DFT results

crystal & space group & system & theory & remark & E$_{form}$ [eV atom⁻¹] & measured \\
\hline
InVP2I2 & P-6m2 & - & MACE-MPA-0 (machine-learned potential) & doubtful: it includes the strain energy of another functional's geometry & -0.2 & - \\
YPt$_2$InAs & #129 & - & PET-MAD-S 1.6 (machine-learned potential) & - & -0.8 & - \\
RuMo$_3$Si$_8$ & #65 & - & PBE+rVV10L & doubtful: it includes the strain energy of another functional's geometry & -0.2 & - \\
ordered Al$_{1.5}$In$_{1.5}$N$_2$P & #38 & - & PBE+D3(BJ) & doubtful: the cells may differ in a second way, such as a distortion that only some of them made, so their differences needn't come from the stated change & -0.1 & - \\
In8P3As5 & Amm2 & Amm2 order with 54% unlike pairs & SevenNet-0 (machine-learned potential) & - & -0.2 & - \\
TiTa & #164 & - & PBE+D3(BJ)-ATM+SOC & - & 0.1 & - \\
ordered Sc$_{0.25}$In$_{0.5}$Al$_{0.25}$N & #12 & - & DFT-LDA & doubtful: it includes the strain energy of another functional's geometry & -0.9 & - \\
LaRu2P2 & I4/mmm & - & DFT (PBEsol) & - & -1.1 & - \\
Ir2PtPdSi4 & Pm & - & DFT (PBE) & doubtful: it includes the strain energy of another functional's geometry & -0.7 & - \\
ordered Mg$_{0.5}$Zn$_{0.5}$O & #8 & - & DFT (PBEsol) & doubtful: it includes the strain energy of another functional's geometry & -2.1 & - \\
Mn$_2$SiO$_4$ & #121 & - & DFT-LDA & not the ground state & -2.0 & Mn2SiO4 (tephroite, Pnma): formation enthalpy = -1678.5 kJ/mol (298 K) \\
LiNbO3-type MgTiO$_3$ & #161 & - & DFT (PBE) & doubtful: it includes the strain energy of another functional's geometry & -2.9 & MgTiO3 (R-3): formation enthalpy = -1570 kJ/mol (298 K, Kubaschewski's thermochemical tables) \\
Zn$_2$CdSnO$_4$ & #99 & - & DFT (PBE) & - & -1.0 & - \\
Ag$_2$PbSnSe$_4$ & #82 & - & PBE+D3(BJ) & - & -0.2 & - \\
Li3PS2Se2 & P-42m & Cmm2 order with 57% unlike pairs & DFT-LDA & doubtful: the cells may differ in a second way, such as a distortion that only some of them made, so their differences needn't come from the stated change & -0.9 & - \\
ZnTe & #186 & - & DFT (PBE) & - & -0.6 & ZnTe (F-43m): formation enthalpy = -119.2 kJ/mol (experimental value from handbooks) \\
Mn$_3$CoN & #160 & - & PET-OMat-S (machine-learned potential) & - & 0.1 & - \\
Ca$_2$CdSnS$_4$ & #123 & - & PET-OMAD-S (machine-learned potential) & - & -1.4 & - \\
Rb$_2$CdHfSe$_4$ & #187 & - & rev-vdW-DF2 & - & -0.8 & - \\
Sc$_2$AlN$_3$ & #164 & - & DFT (PBE) & - & -1.6 & - \\
In$_2$GaAs$_3$ & #156 & - & DFT (PBE) & - & -0.3 & - \\
MnFeCoNi & #38 & - & DFT (PBEsol) & doubtful: it includes the strain energy of another functional's geometry & 0.1 & - \\
FeCoNi$_2$ & #225 & - & MACE-MPA-0 (machine-learned potential) & - & 0.1 & - \\
Sr$_5$Hg$_4$Al & #123 & - & SevenNet-l3i5 (machine-learned potential) & - & -0.4 & - \\